compound; space group; system; method; remark; result; experiment
ordered In0.5Ga0.5Sb; P3m1; -; DFT-PBEsol; doubtful; "elastic stiffness constant C44 19.43 GPa; Poisson's ratio from the Hill-averaged bulk and shear moduli 0.280; Vickers hardness (empirical model) 3.578 GPa; longitudinal sound speed in the polycrystalline material 3.708 km/s; shear sound speed (polycrystalline) 2.051 km/s; θD^el 215.3 K"; -
HfNb2; P-3m1; Mn_Hf defect, Mn doping level: 25%; DFT-PBE; -; density of states within about 0.4 eV of the Fermi energy 1.301 states/eV per atom; -
Sn3SiGe2; Imm2; -; DFT-PBEsol; -; mean nearest-neighbour (NN) distance of silicon for a coordination number of 4 2.548 Å; -
Fe2As (diiron arsenide); P4/nmm; -; DFT-r2SCAN; -; "lattice parameter a 3.804 Å; unit-cell parameter c 5.800 Å"; a = 3.634, c = 5.985 Å (Cu2Sb type)
ZnRh2O4 (zinc rhodate); Fd-3m; -; DFT-r2SCAN; -; "lattice parameter a 8.533 Å; mass density 7.165 g/cm3; average nearest-neighbor distance 2.011 Å; mean nearest-neighbour (NN) distance of zinc for a coordination number of 4 1.994 Å"; a = 8.52 Å (spinel)
GaAlS3; R3c; -; PBEsol0; -; "computed widest gap in the density of states around EF 3.352 eV; computed ε(lowest unoccupied) − ε(highest occupied) 3.352 eV"; -
GaAlNAs; P3m1; -; DFT-PBEsol; -; "lattice parameter a 3.563 Å; unit-cell parameter c 5.996 Å"; -
Ba2LaNbO6; C2/m; (010) surface, 6.1 Å film; DFT-PBEsol; -; VBM depth below vacuum 4.4 eV; -
ordered In0.75Al0.25P; Cm; -; DFT-PBE; -; formation energy from the elements -0.3 eV/atom; -
GeSi3; P3m1; neutral Ge vacancy (site 4 of 4), 48-atom cell; DFT-PBEsol; doubtful: the moment doesn't fit the electron count, so bands are partly filled on this k-mesh; "total magnetic moment per cell 0.500 μB; maximum spin magnetic moment on a single atom 0.079 μB"; -
cubic aluminium nitride; F-43m; -; PET-OMat-S (machine-learned potential); -; formation energy from the elements -1.4 eV/atom; AlN (P63mc): formation enthalpy -76.5 kcal/mol, or -1.66 eV/atom (298 K)
ScAgP2S6; P-31c; 2D sheet, 2-layer; DFT-HSE06; -; electron affinity (EA) 3.8 eV; -
Zr2TaC3(001); I4/mmm; 13.8 Å thick; DFT-PBEsol; -; "average nearest-neighbor distance 2.210 Å; slab thickness d between the centres of the outermost atoms 11.30 Å; min. internuclear distance 2.176 Å"; -
chalcopyrite copper gallium ditelluride(110); -; 8.5 Å thick; DFT-r2SCAN; -; γ_surf 0.4 J m-2; -
Hf6FeSb2; P-62m; -; DFT-PBEsol; -; "mass density 12.68 g/cm3; average nearest-neighbor distance 2.767 Å; lattice parameter a 7.671 Å; unit-cell parameter c 3.521 Å; mean nearest-neighbour (NN) distance of hafnium for a coordination number of 2 2.745 Å"; a = 7.672, c = 3.614 Å (polycrystal, powder XRD)
ordered AlAs0.5Sb0.5; R3m; -; PET-MAD-S 1.6+D3(BJ) (machine-learned potential); -; compression modulus 59 GPa; -
TiWN; P3m1; -; DFT-PBE; -; formation energy from the elements -0.8 eV/atom; -
A15 Zr3Sn; Pm-3n; neutral v_Zr defect, supercell of 32 atoms, under zirconium-rich conditions; DFT-PBEsol; -; E_form 1.8 eV; -
PtSiCSn; R3m; As substituting for Sn (3-fold site), 25% As; rev-vdW-DF2; -; "lattice parameter a 3.247 Å; unit-cell parameter c 41.69 Å; mean distance between the dopant and its 3 nearest neighbours 2.073 Å; change in average atomic volume -3.262 %"; -
Sb2Se2Te; R3m; I substituting for Te, under -1% of biaxial strain in the (0001) plane, 14.3% I; PBE+D3(BJ); -; "lattice parameter a 4.067 Å; unit-cell parameter c 29.16 Å; mean distance between the dopant and its 3 nearest neighbours 3.159 Å; change in average atomic volume 0.907 %"; -
ordered Cd0.5Zn0.5Se(11-20); P3m1; 4.1 Å thick; HSE06@PBE; -; computed direct gap Eg,dir 3.302 eV; bulk Cd0.5Zn0.5Se (alloy, F-43m): band gap 2.1 eV (experimental value quoted from Adachi's 2009 compilation)
isoferroplatinum (Pt3Fe); -; -; DFT-PBEsol; not the ground state; formation energy from the elements -0.2 eV/atom; formation enthalpy -82.6 kJ/mol (give or take 0.024)
VMn; Pm-3m; (110) surface, 15.9 Å film; DFT (LDA); doubtful; density of states within about 0.2 eV of the Fermi energy 0.697 states/eV per atom; -
TiCoNiSi2(100); I-4m2; 7.1 Å thick; DFT-PBEsol; -; "average nearest-neighbor distance 2.265 Å; slab thickness d between the centres of the outermost atoms 5.638 Å; min. internuclear distance 2.163 Å"; -